DFT results

formula, space group, functional, bulk modulus K [GPa], expt.
In2ScKCl6, "R-3, #148", r2SCAN+rVV10, 16, -
AuAgSr2As2, "P-6m2, #187", r2SCAN+rVV10, 62, -
RuFeYSi2, "I-4m2, #119", DFT-r2SCAN, 148, -
benitoite-type TiBaSi3O9, -, DFT-r2SCAN, 120, "bulk modulus = 117.9 GPa (benitoite, low-pressure hexagonal, single crystal, single-crystal X-ray diffraction compression)"
MoLaO4, "Cmcm, #63", r2SCAN+U, 84, -
Pt6Y2P, "R-3m, #166", DFT-r2SCAN, 187, -
Ir4HfLa2Si3, "P-4m2, #115", DFT-r2SCAN, 167, -
Mn5Si3, "I4/mcm, #140", DFT-r2SCAN, 119, -